Computed values

crystal, space group, case, functional, remark, result, observed
Al4PdZn, I422, -, PET-OMAD-S (machine-learned potential), -, shear modulus (Hill average) 30.04 GPa; Young's modulus (Hill average) 82.04 GPa; elastic constant C11 142.8 GPa; elastic constant C12 82.68 GPa; elastic constant C13 74.05 GPa; elastic constant C33 169.6 GPa, -
Li2AuGa, F-43m, -, PBEsol, -, volume 15 Å³/atom, volume = 14.81 Å³/atom (diffraction)
β-Ge3N4, -, "neutral vacant N site (site 1 of 2), 28-atom supercell", PBE, doubtful, net spin moment of the cell 0.482 μB; largest spin moment on one atom 0.081 μB, -
BaSrOI2, Ima2, -, PBE, -, volume 35 Å³/atom, -
NiSi4Ti(11-20) surface, R-3m, slab thickness = 5.5 Å, PBE, -, mean distance to the nearest neighbour 2.349 Å; distance between the film's outermost nuclei 3.816 Å; shortest distance between two atoms 2.278 Å, -
cubic Laves phase Zn2Zr, -, "Ta at the Zr position, 1/8 substitution", PBEsol, -, substitution energy 0.8 eV, -
B3NP2(100) surface, Imm2, slab thickness = 9.0 Å, r2SCAN, -, mean distance to the nearest neighbour 1.668 Å; distance between the film's outermost nuclei 7.876 Å; shortest distance between two atoms 1.450 Å, -
MgO6Sn5, Pmm2, "2D form, number of layers: 1", r2SCAN+rVV10, -, calculated band gap 3.0 eV, -
ordered W0.5Mo0.5S2, P-6m2, "vanadium at the W position, 1/4 substitution", LAK, doubtful, calculated widest gap near the Fermi level 0.546 eV, "undoped W0.5Mo0.5S2 (alloy, P63/mmc): band gap = 1.4 eV (photoluminescence at ambient conditions)"
zincblende InN(110) surface, -, slab thickness = 7.1 Å, LDA, -, electron affinity 5.0 eV, InN (P63mc): electron affinity = 5.8 eV (approximate value)
CdCl8Li4Na2, I4/mmm, -, HSE06@PBE, -, calculated widest gap near the Fermi level 5.478 eV; calculated gap between filled and empty levels 5.478 eV, -
GeSi5, Imm2, -, PBE, -, calculated widest gap near the Fermi level 0.630 eV; calculated gap between filled and empty levels 0.630 eV, -